DFT results

Compound & Symmetry & Theory & Mean atomic volume [Å³ per atom] & measured \\
\hline
monoclinic LuAg(SO4)2 & P2_1/m, No. 11 & DFT-r2SCAN & 13.1 & - \\
monoclinic Rb2NpF7 & C2/c, No. 15 & r²SCAN+U & 16.2 & - \\
K2Ca(SO4)2·H2O & P21/m & DFT-r2SCAN & 13.1 & volume 13.08 Å³/atom (diffraction) \\
trigonal Rb3LaPu2O9 & P3m1, No. 156 & DFT-r2SCAN & 16.8 & - \\
tetragonal Ti2Ni9Si & P4/mmm, No. 123 & DFT-r2SCAN & 11.1 & - \\
monoclinic Mg8NiPt2 & C2/m, No. 12 & DFT-r2SCAN & 18.1 & - \\
orthorhombic SrCa3Ga2 & Pmc2_1, No. 26 & DFT-r2SCAN & 30.9 & - \\
Mg5Ga3 & Fmmm & DFT-r2SCAN & 19.3 & - \\